ordered In0.25Ga0.25Al0.5Sb [Pmm2, orthorhombic] by GW (G₀W₀@PBE) → theoretical band gap 0.9 eV
cubic GaN, +1% biaxial strain in the (110) plane by GGA-PBEsol → volume 12 Å^3/atom [measured: unstrained GaN (P63mc): volume = 11.52 Å³/atom (diffraction)]
ordered Sn0.125Si0.875 [Pm, monoclinic], +1.5% biaxial strain in the (100) plane, other dimensions held by HSE03 (remark: doubtful: it includes the strain energy of another functional's geometry) → E_strain 12.49 meV per atom
Cs2RbI3 [I4/mmm, tetragonal], -1.5% uniaxial strain along [001] by GGA-PBEsol → minimum optical phonon frequency ω_min at the Γ point (imaginary modes negative) 18.38 cm^-1